Formula	Symmetry	Case	experimental value	Method	Remark	Result
ordered Si<sub>0.5</sub>Ge<sub>0.5</sub>	P6<sub>3</sub>/mmc	-	-	r2SCAN meta-GGA	doubtful: it includes the strain energy of another functional's geometry	formation energy 0.47 eV per atom
Ru<sub>2</sub>PdNiSi<sub>2</sub>	P-6m2	-	-	DFT (PBE)	-	volume 13.0 Å³ per atom
Cu<sub>2</sub>O	Pn-3m	+0.75% [001] uniaxial strain	-	PBE+D3(BJ)	-	lowest optical phonon at the zone centre (negative if imaginary) 63.08 cm⁻¹
α-LiMgP	-	+0.5% [110] uniaxial strain	unstrained LiMgP (cubic MgAgAs type (C1b, half-Heusler), F-43m): band gap = 2.3 eV (powder, 300 K, UV-Vis diffuse reflectance)	GW (G0W0 from PBE)	-	computed band gap 2.32 eV
HfTiVN<sub>3</sub>	P-3m1	P-3m1 ordered phase, 33% dissimilar pairs	-	SevenNet-l3i5 (machine-learned potential)	-	shear modulus (Hill average) 99.84 GPa; Young's modulus (Hill average) 266.6 GPa; highest zone-centre vibration of the computed cell 610.5 cm⁻¹; energy relative to the P3m1 order -20.74 meV/atom; Poisson's ratio (Hill average) 0.335; longitudinal speed of sound in a polycrystal 6.749 km/s
WSSe	P-3m1	-	-	GFN1-xTB (tight binding)	-	volume 17.9 Å³ per atom
BiAsO<sub>4</sub>	I4<sub>1</sub>/a	-	-	HSE06@PBE	-	computed band gap 4.05 eV
YRu<sub>3</sub>Si<sub>2</sub>	P6/mmm	-	-	PW91	-	computed band gap 0.00 eV
Co3Al5	Pm	-	-	DFT (PBEsol)	-	shortest distance from Al to its first shell of neighbours 2.361 Å; longest distance from Al to its first shell of neighbours 2.879 Å
TiVGa<sub>5</sub>	Pmc2<sub>1</sub>	ε<sub>biax</sub> = -1% in the (010) plane	-	TPSS	-	density of states within about 0.4 eV of the Fermi level 0.486 states/eV per atom
β-SiBr<sub>4</sub>	-	-	-	DFT-LDA	-	computed band gap 3.81 eV
GeSi<sub>2</sub>O<sub>6</sub>	C2	-1.5% [001] uniaxial strain	-	DFT (PBE)	-	volume 13.5 Å³ per atom
ordered SrHf<sub>0.5</sub>Ti<sub>0.5</sub>O<sub>3</sub>	P4/mmm	+1% [100] uniaxial strain	-	PET-OMat-S (machine-learned potential)	-	volume 13.3 Å³ per atom
TaNbN	P4/nmm	+0.8% uniaxial strain along [110]	-	DFT (PBEsol)	-	volume 12.9 Å³ per atom
MoSnS<sub>2</sub>Te<sub>2</sub>	P-6m2	-	-	rev-vdW-DF2	-	volume 23.6 Å³ per atom
Cd<sub>4</sub>Zn<sub>2</sub>S<sub>5</sub>Te	P3m1	pressure: 1 GPa	-	Stillinger-Weber (force field)	-	volume 24.2 Å³ per atom
MoHf2C3	P63mc	+3% uniaxial strain along [11-20]	-	DFT (PBEsol)	-	volume 14.3 Å³ per atom
WSnTe4	P3m1	at 4.5 GPa	-	rev-vdW-DF2	-	lattice constant a 3.575 Å; lattice constant c 13.86 Å; density 8.799 g/cm³; mean distance to the nearest neighbour 2.876 Å; shortest distance from Sn to its first shell of neighbours 3.005 Å; longest distance from Sn to its first shell of neighbours 3.020 Å
rhombohedral Sb<sub>2</sub>Se<sub>3</sub>	-	-	Sb2Se3 (Pnma): highest zone-centre phonon = 213 cm⁻¹ (at 300 K, by Raman spectroscopy, on a single crystal)	DFT-LDA	without LO-TO splitting	highest zone-center phonon 207 cm⁻¹
BaSrZnAs<sub>2</sub>	P3m1	-	-	PET-MAD-S 1.6 (machine-learned potential)	-	formation energy -0.99 eV per atom
Ba<sub>2</sub>LaSbO<sub>6</sub>	C2/m	-	-	HSE06 hybrid DFT	-	computed band gap 5.73 eV
CoPd	Pm-3m	-	-	MACE-MPA-0 (machine-learned potential)	doubtful: the cell is unstable against strain in DFT	elastic constant C11 130.5 GPa; elastic constant C12 181.1 GPa; elastic constant C44 115.4 GPa
ordered GeSe<sub>0.5</sub>Te<sub>0.5</sub>	-	isolated sheet	-	DFT-LDA	-	ionization energy 4.31 eV
ordered ZnS<sub>0.2</sub>Se<sub>0.6</sub>Te<sub>0.2</sub>	Imm2	ε<sub>biax</sub> = +1.6% in the (001) plane	-	DFT (PBE)	-	energy relative to the unstrained cell 2.720 meV/atom; mean in-plane stress, positive in tension 1.121 GPa
ordered Mg<sub>0.2</sub>Cd<sub>0.8</sub>S	I-4	-	-	DFT-LDA	-	electron effective mass 0.14 electron masses
ordered WSe<sub>1.25</sub>Te<sub>0.75</sub>	P3m1	-	-	PBE+D3(BJ)	-	formation energy -0.35 eV per atom
FeSb2S4	Pnma	-	-	DFT (PBEsol)	doubtful	longest distance from Fe to its first shell of neighbours 2.325 Å
cubic Na<sub>3</sub>SbSe<sub>4</sub>	-	-	volume = 26.38 Å³/atom (diffraction)	DFT (PBEsol)	-	volume 25.4 Å³ per atom
LiSb<sub>3</sub>O<sub>8</sub>	P2<sub>1</sub>/c	pressure: 3 GPa	-	HSE06@PBE	-	computed band gap 3.01 eV
HfZr3CN3	Amm2	-	-	DFT (PBE)	-	formation energy -1.56 eV per atom
ZrTi<sub>2</sub>V<sub>2</sub>N<sub>5</sub>	Immm	-	-	SevenNet-l3i5 (machine-learned potential)	-	volume 9.7 Å³ per atom
Rb<sub>2</sub>N<sub>2</sub>O<sub>3</sub>Se<sub>2</sub>S	Pm	ε<sub>biax</sub> = +1.6% in the (001) plane, all other strains zero	-	DFT (PBE)	-	computed smallest direct gap 1.212 eV